DFT (PBEsol) predicts that Ta₂WGe₃ in #63 (remark: without LO-TO splitting) has a highest zone-center phonon frequency of 281 cm⁻¹. DFT-LDA gives a two-dimensional structure of NbWTe₄ (biaxial in-plane strain ε = +2%) (remark: doubtful: the average over energy may be far from the value at the Fermi level itself, and can even change the other way) a density of states within about 0.2 eV of the Fermi level of 0.696 states/eV per atom. DFT (PBEsol) predicts that a two-dimensional structure of Sn₄S₄Te₃Se (biaxial in-plane strain ε = +1%) has a mean distance to the nearest neighbour of 2.698 Å, a height between the outermost atoms of 3.270 Å, a shortest distance from Se to its first shell of neighbours of 2.698 Å and a longest distance from Se to its first shell of neighbours of 2.698 Å. DFT (PBEsol) predicts that Ta2MoSi6 in C222 has a formation energy of -0.6 eV per atom. EAM (force field) gives Fe₂PtPd₂Ni₃ in #25 a volume of 12 Å³ per atom. optB86b-vdW gives Cd₂SeTe in #187 (under an applied pressure of 6 GPa) a density of states within about 0.2 eV of the Fermi level of 0.168 states/eV per atom and a mean Fermi velocity of 4.446 10⁵ m/s. DFT-LDA predicts that rutile TiO2 in P42/mnm has a hole mass (harmonic mean over directions) of 3.553 m_e. When TiO2 (anatase, I41/amd) is measured, the hole mass is 0.8 m_e (298 K). PW91 predicts that MgZrOs₂C₄ in #99 ((110) in-plane biaxial strain of +2%) has a density of states within about 0.2 eV of the Fermi level of 0.507 states/eV per atom. DFT (PBE) gives HfSiC₂ in #156 a hole mass (harmonic mean over directions) of 0.870 m_e. DFT (PBE) gives Ru₂Ni₂Cd₃B₂ in #123 a volume of 13 Å³ per atom. optB88-vdW predicts that a two-dimensional structure of TiSSe has a formation energy of -1.3 eV per atom. PET-OMAD-S (machine-learned potential) gives SiGe in P-3m1 (remark: without LO-TO splitting) a highest zone-center phonon frequency of 478 cm⁻¹. When Si0.5Ge0.5 (diamond-type random alloy, Fd-3m) is measured, the highest zone-centre phonon is 490 cm⁻¹ (film, 300 K, Raman scattering). DFT-LDA gives TaNbCo₆ in #123 (uniaxial strain ε = +1% along [100]) a density of states within about 0.2 eV of the Fermi level of 0.999 states/eV per atom, an energy relative to the unstrained cell of 1.121 meV/atom and a uniaxial stress, positive in tension of 2.654 GPa. DFT (PBE) predicts that YSc₂In₂N₅ in #160 (under biaxial strain of +3% in the (0001) plane, other dimensions fixed) has a theoretical band gap of 1.3 eV. DFT (PBEsol) predicts that RhCoAl2 in P4/mmm has a volume of 12 Å³ per atom. DFT (PBE) gives ZnO in F-43m a volume of 12 Å³ per atom. As measured, ZnO (P63mc) has a volume of 11.90 Å³/atom (298 K, diffraction). SevenNet-0 (machine-learned potential) predicts that TiTaHfCo₉ in #99 has a formation energy of -0.3 eV per atom. DFT (r2SCAN) predicts that Ga₂AlSb₃ in #156 has a volume of 29 Å³ per atom. DFT (PBEsol) gives Mo₂VN₃ in #164 (under an applied pressure of 1.5 GPa) a density of states within about 0.2 eV of the Fermi level of 0.667 states/eV per atom. optB88-vdW predicts that WSTe in #160 ((0001) in-plane biaxial strain of +1%) has an energy relative to the unstrained cell of 2.824 meV/atom and a mean in-plane stress, positive in tension of 2.002 GPa. MACE-MPA-0 (machine-learned potential) gives Gd2GaAlO6 in C2/m a lowest optical phonon at the zone centre (negative if imaginary) of -130.8 cm⁻¹. DFT (PBE) gives Ga₂AlBAs₄ in #6 (uniaxial strain ε = -1.5% along [100]) a longest distance from Al to its first shell of neighbours of 2.460 Å and a mean transverse strain of 0.467 %. DFT (r2SCAN) predicts that a two-dimensional structure of Al₂SeS (biaxial in-plane strain ε = +0.75%) has an ionization potential of 6.3 eV. DFT (PBEsol) gives PdNi in #164 a net magnetic moment of 0.5 μB per atom. DFT (PBE) gives zinc blende CdS in #216 (under an applied pressure of 8 GPa) a volume of 24 Å³ per atom. In the lab, CdS (F-43m) at ambient pressure shows a volume of 24.81 Å³/atom (diffraction). DFT (PBEsol) predicts that D022 VNi₃ (uniaxial strain ε = +1% along [001]) has a mean transverse strain of -0.333 %. SevenNet-0+D3(BJ) (machine-learned potential) predicts that LuInGa₂O₆ in #164 (remark: without LO-TO splitting) has a highest zone-center phonon frequency of 676 cm⁻¹. DFT (PBEsol) gives SnFe3Ge2 in P-6m2 (no spin) a lattice constant a of 4.989 Å, a lattice constant c of 4.119 Å, a density of 8.070 g/cm³ and a mean distance to the nearest neighbour of 2.460 Å. MACE-MPA-0 (machine-learned potential) gives RhAl₅ in #38 a volume of 15 Å³ per atom. MACE-MPA-0 (machine-learned potential) gives NbW₂Mo₂ in #42 ((001) in-plane biaxial strain of +0.75%) an energy relative to the unstrained cell of 2.591 meV/atom and a mean in-plane stress, positive in tension of 3.339 GPa. PET-MAD-S 1.6 (machine-learned potential) gives W2S3Se in P-3m1 (P-3m1 order with 5% unlike pairs) (remark: doubtful: it includes the strain energy of another functional's geometry) a formation energy of -0.8 eV per atom. DFT (PBE) predicts that Ta₂Nb₂CuAgAl₁₀ in #139 ((001) in-plane biaxial strain of +1%) has a strain normal to the (001) plane of -0.721 %.